Simulation summary

DD-RSH-CAM run on Sn₂TiO₄ (tin titanium oxide) [P4₂/mbc, #135], substitutional Ta impurity at the Ti site (TaTi), 1 in every 4 substituted (remark: doubtful) finished: calculated widest gap near the Fermi level = 1.928 eV [lab value: Sn2TiO4 (P42/mbc): optical gap 1.5 eV (roughly, the onset of the photovoltage, at an unstated temperature, by surface photovoltage spectroscopy, on a powder)]
LDA run on Ga3Al5As8 [Pmm2] finished: calculated widest gap near the Fermi level = 1.113 eV, calculated gap between filled and empty levels = 1.113 eV